In3AlAs4 [Cm], -1.5% biaxial strain in the (001) plane / PET-OMAD-S (machine-learned potential) / E_strained − E_unstrained: 3.366 meV/atom / average of the two in-plane principal stresses (tension taken as positive): -1.364 GPa
CLi [#71], biaxial ε_∥ = +1.5%, (001) plane / MACE-MPA-0 (machine-learned potential) / average volume per atom: 11.9 A^3/atom; vs experiment: unstrained CLi (Immm): volume = 11.99 Å³/atom (diffraction)
CoGePt₃Si₃ [#6], biaxial ε_∥ = -1.5%, (001) plane / r2SCAN meta-GGA / distance from Si to its farthest first-shell neighbor: 2.736 Å / out-of-plane strain normal to (001): 1.458 %
NaBiO3 [R3c] / MACE-MPA-0 (machine-learned potential) / formation energy per atom: -1.25 eV atom⁻¹